C6H6N4Ni (Pbcn): calculated and measured properties

Volume: calculated: r²SCAN+rVV10 9.62 Å³/atom | expt.: 9.98 Å³/atom (293 K, diffraction)